Simulation summary

compound & space group & case & measured & method & result \\
\hline
NiCo₃ & No. 194 & - & - & r²SCAN & self-consistent r2SCAN anisotropy field -0.4 T; hardness parameter κ from self-consistent r2SCAN calculations 0.00; upper bound on the magnetic energy product calculated self-consistently with r²SCAN 0 kJ/m³; μ_0M (r2SCAN) 1.67 T \\
V₃LaO₆ & No. 63 & - & - & r2SCAN+U & calculated Eg 1.15 eV \\
Al₃CoO₆ & No. 7 & - & - & r²SCAN & bulk modulus 260 GPa \\
TcN₂H₈O₃ & No. 5 & - & - & the RPA on the spins' coupling (on r2SCAN+U's orbitals) & RPA ferromagnetic stabilization energy -482 meV per magnetic atom; J_RPA for the M–X–M superexchange path -241.1 meV \\
Cu₂Te & No. 214 & without spin polarization & - & r2SCAN+rVV10 & cell volume per atom 18.3 Å³ per atom \\
Nb₅Sr₄O₁₅ & No. 12 & - & - & PBEsol+DMFT at 600 K, paramagnetic & m*/m_DFT from DMFT 1.20; linear specific-heat coefficient γ (DMFT, per f.u.) 16.0 mJ/(mol K²); largest equal-time local moment along one axis in DMFT 1.44 μB; largest long-lived local moment along one axis in paramagnetic DMFT 0.10 μB; DMFT-calculated electronic gap of the paramagnet 0.0 eV \\
Pd₂CuRb₂S₄ & No. 69 & - & - & r2SCAN+rVV10 & cell volume per atom 23.9 Å³ per atom \\
(110) CoRe₃ surface & No. 223 & without spin polarization & - & PBEsol & vacuum work function 4.75 eV \\
(010) Ni₂Mo₃Si₃ surface & No. 63 & without spin polarization & - & r²SCAN & vacuum work function 4.67 eV \\
(011̄2) ordered VCrGa₀.₅Al₀.₅ surface & No. 156 & - & - & r²SCAN & surface energy 2.03 J/m^2 \\
Pt₆VHf & No. 225 & - & - & r²SCAN & cell volume per atom 15.5 Å³ per atom \\
SrO₂ & No. 1 & - & - & DD-RSH-CAM with spin-orbit coupling & calculated excess of the smallest direct bandgap over the fundamental bandgap at the DD-RSH-CAM level 0.10 eV \\
RuPtCu₂O₅ & No. 2 & - & - & r2SCAN+U & E_form -0.82 eV atom⁻¹ \\
FeY₂S₄ & No. 2 & - & - & r2SCAN+rVV10 & calculated Eg 0.00 eV \\
Z-phase TaCrN & - & - & - & PBEsol & shear modulus of elasticity 187 GPa; modulus of elasticity 471 GPa \\
Ta₇LaO₁₉ & No. 188 & - & - & r²SCAN & cell volume per atom 12.5 Å³ per atom \\
Zr₃Ca₅Ge₇TeO₂₈ & No. 10 & - & - & DD-r2SCANH with spin-orbit coupling & calculated Eg 5.67 eV \\
(112̄4) ReSnCl₆ surface & No. 163 & - & - & r2SCAN+rVV10 & surface energy 0.17 J/m^2 \\
(010) BeBrF surface & No. 57 & - & - & r2SCAN+rVV10 & surface energy 0.10 J/m^2 \\
In₂B₃ & No. 14 & - & - & r²SCAN & calculated density 5.57 g/cm3; atomization energy per atom 4.61 eV atom⁻¹; electronic DOS g(EF) 0.20 per eV per atom \\
Ba2Ni2CuN2 & C2/c & - & - & PBEsol & bulk modulus 78 GPa \\
VTeF & Cmc21 & - & - & r2SCAN+rVV10 & cell volume per atom 18.6 Å³ per atom \\
SrCa2Fe2O5Cl2 & I4/mmm & - & - & r²SCAN & cell volume per atom 14.5 Å³ per atom \\
(022̄1) Fe₃Mn₄Se₈ surface & No. 164 & - & - & r²SCAN & surface energy 0.34 J/m^2 \\
Cd5Te4Se & P3m1 & - & Cd5Te4Se (alloy, F-43m): band gap = 1.43 eV (photoluminescence) & r2SCAN+rVV10 & calculated Eg 0.77 eV \\
CaSi₁₀N₁₄ & No. 156 & - & - & HSE06 & calculated smallest direct band-gap energy Eg,dir 1.64 eV \\
Fe₃CuLiSe₄ & No. 215 & - & - & r²SCAN & calculated density 4.81 g/cm3; energy relative to competing phases 118 meV per atom; atomization energy per atom 3.72 eV atom⁻¹ \\
post-aragonite SrCO₃ & - & - & - & r²SCAN & total magnetic moment per atom 0.00 μ_B/atom \\
SrCu2F6 & C2/c & - & - & r²SCAN & max. atomic moment 0.74 μB; saturation magnetic polarisation Js 0.00 T; energy change from FM to the most stable non-FM ordering -38 meV per magnetic atom \\
NiSnO3 & R-3 & start: HSE06 & - & DFT (HSE06) & HSE06 generalized Kohn–Sham gap underlying the G₀W₀ calculation 3.39 eV \\
Y₃O₄ & No. 12 & - & - & r²SCAN & calculated smallest direct band-gap energy Eg,dir 1.59 eV \\
NbMg₂N₃ & No. 136 & - & - & r²SCAN & calculated density 3.16 g/cm3; energy relative to competing phases 178 meV per atom; atomization energy per atom 5.10 eV atom⁻¹ \\